First-principles data

crystal; space group; case; experiment; method; remark; result
rock-salt hafnium(III) nitride; Fm-3m, no. 225; uniaxial strain ∥ [111]: +1.2%; unstrained HfN (Fm-3m): band gap 0 eV (a metal, no gap); r2SCAN; -; calculated band gap 0.00 eV
Cu3Ti; Fm-3m, no. 225; -; -; PBEsol; without LO-TO splitting; top optical phonon 274 cm⁻¹
AgMgRbTe2; I-4m2, no. 119; -; -; PET-OMAD-S+D3(BJ) (machine-learned potential); -; volume 28.4 Å³ per atom
SnPb2GeAs4; I-4, no. 82; -; -; PET-MAD-S 1.6 (machine-learned potential); doubtful: the cell is unstable against strain in DFT; "elastic constant C11 84.94 GPa; elastic constant C12 52.43 GPa; elastic constant C13 33.51 GPa; elastic constant C33 24.77 GPa; elastic constant C44 12.24 GPa"
ordered In0.25Al0.75P; P3m1, no. 156; applied [0001]–[1-100] shear of +2.25%; -; LDA; -; calculated band gap 1.37 eV
AgAu2Cu5; Cmmm; -; -; MS1; -; density of states within about 0.4 eV of the Fermi level 0.267 states/eV per atom
AlSe2; C2/m, no. 12; -; -; PET-OMat-S+D3(BJ) (machine-learned potential); -; highest zone-centre vibration of the computed cell 373.8 cm⁻¹
LuSbO4; I41/a, no. 88; -; -; HISS; -; lowest optical phonon at the zone centre (negative if imaginary) 94.75 cm⁻¹
SiGeSb; P-3m1; -; -; r2SCAN; -; calculated band gap 0.00 eV
NiTaP; P63/mmc, no. 194; -; -; HSE06; -; "density of states within about 0.2 eV of the Fermi level 0.234 states/eV per atom; shear modulus (Hill average) 106.6 GPa; Young's modulus (Hill average) 279.8 GPa; elastic constant C11 411.0 GPa; elastic constant C12 244.9 GPa; elastic constant C13 158.9 GPa"
W3Nb; Cmcm; -; -; r²SCAN+D3(BJ)-ATM+SOC; -; volume 16.2 Å³ per atom
ordered Mg0.25Hg0.75Te; Amm2, no. 38; -; -; PET-OMat-S (machine-learned potential); -; volume 36.3 Å³ per atom
hexagonal molybdenum(IV) telluride; -; (0001) plane strained biaxially by -2%; unstrained MoTe2 (P63/mmc): smallest direct gap 1.06 eV (spectroscopic ellipsometry); LDA (VWN); -; calculated smallest direct gap 1.155 eV
ordered Ga0.5Al0.5As; Pmm2, no. 25; with the lattice vectors of GaAlP2; -; HSE06; -; calculated smallest direct gap 1.827 eV
Ta2SrBa3O9; P-3m1, no. 164; (10-10) plane strained biaxially by +1.2%; -; HSE06; without LO-TO splitting; top optical phonon 840 cm⁻¹
PMCA copper zinc tin selenide; -; -; -; rev-vdW-DF2; -; density of states within about 0.4 eV of the Fermi level 0.231 states/eV per atom